{"formula": "tetragonal Ga3In2N5", "sg": "I-4m2, tetragonal", "xc": "BEEF-vdW", "volume [Å³ per atom]": 13.5}
{"formula": "triclinic AgLiSe3SiTeZn", "sg": "P1, triclinic", "xc": "HISS+SOC", "volume [Å³ per atom]": 24.5}
{"formula": "tetragonal InMgPt2", "sg": "I4/mmm, tetragonal", "case": "under biaxial strain of -3% in the (001) plane", "xc": "DFT (PBEsol)", "volume [Å³ per atom]": 15.8}
{"formula": "trigonal Al2In4PSb5", "sg": "P3m1, trigonal", "case": "under biaxial strain of +3% in the (0001) plane", "xc": "r2SCAN meta-GGA", "volume [Å³ per atom]": 33.1}
{"formula": "tetragonal NiPdZn5", "sg": "P4/mmm, tetragonal", "xc": "DFT (PBEsol)", "volume [Å³ per atom]": 14.0}
{"formula": "trigonal Bi2S6Sr", "sg": "P-31m, trigonal", "xc": "HSE06 hybrid DFT", "volume [Å³ per atom]": 28.0}
{"formula": "tetragonal Cu2Ni", "sg": "I4/mmm, tetragonal", "xc": "PET-OMat-S (machine-learned potential)", "volume [Å³ per atom]": 11.4}
{"formula": "rhombohedral Al2As4Ga3P", "sg": "R3m, rhombohedral", "xc": "HSE06 hybrid DFT", "volume [Å³ per atom]": 22.4}
{"formula": "tetragonal Ga2RhRu", "sg": "P4/mmm, tetragonal", "xc": "DFT (PBEsol)", "volume [Å³ per atom]": 13.3}
{"formula": "tetragonal CdIn2Sr3", "sg": "P4/mmm, tetragonal", "xc": "SG4", "volume [Å³ per atom]": 32.2}
{"formula": "tetragonal KLiNaS4V", "sg": "I-4, tetragonal", "xc": "DFT-LDA", "volume [Å³ per atom]": 22.1}
{"formula": "hexagonal B4TiV", "sg": "P6/mmm, hexagonal", "xc": "PET-MAD-S 1.6 (machine-learned potential)", "volume [Å³ per atom]": 8.1}
{"formula": "rhombohedral Cs2HgNa2Sb2", "sg": "R-3m, rhombohedral", "xc": "DFT (PBEsol)", "volume [Å³ per atom]": 43.5}
{"formula": "WC-type NNb", "case": "P = 7.5 GPa", "measured": "NNb (P-6m2) at ambient pressure: volume = 10.44 Å³/atom (diffraction)", "xc": "r2SCAN+rVV10", "volume [Å³ per atom]": 10.8}
{"formula": "epsilon-Mn4N", "case": "P = 3 GPa", "measured": "Mn4N (Pm-3m) at ambient pressure: volume = 11.57 Å³/atom (diffraction)", "xc": "MACE-MPA-0 (machine-learned potential)", "volume [Å³ per atom]": 10.3}
{"formula": "NiCuAl2", "sg": "Cm", "xc": "r2SCAN meta-GGA", "volume [Å³ per atom]": 12.4}
{"formula": "orthorhombic CuRh2Si", "sg": "Immm, orthorhombic", "xc": "PET-OMat-S (machine-learned potential)", "volume [Å³ per atom]": 12.8}
{"formula": "monoclinic O8Zn2Zr3", "sg": "C2/m, monoclinic", "xc": "SevenNet-0 (machine-learned potential)", "volume [Å³ per atom]": 13.3}
{"formula": "orthorhombic CaLaSi2", "sg": "Cmcm, orthorhombic", "xc": "r2SCAN+D3(BJ)", "volume [Å³ per atom]": 24.3}
{"formula": "cubic Ba2GaO6Sb", "sg": "Fm-3m, cubic", "xc": "DFT-LDA", "volume [Å³ per atom]": 12.7}
{"formula": "tetragonal AlPd4Zn3", "sg": "I4/mmm, tetragonal", "xc": "PET-OMat-S (machine-learned potential)", "volume [Å³ per atom]": 14.5}
{"formula": "cubic CaCdGaSr", "sg": "F-43m, cubic", "xc": "r2SCAN meta-GGA", "volume [Å³ per atom]": 28.5}
{"formula": "ZrTaSi", "sg": "Fmmm", "xc": "optB86b-vdW", "volume [Å³ per atom]": 17.4}
{"formula": "tetragonal Ga2MgN4Si", "sg": "I-42m, tetragonal", "case": "P = 3 GPa", "xc": "PET-OMat-S (machine-learned potential)", "volume [Å³ per atom]": 11.1}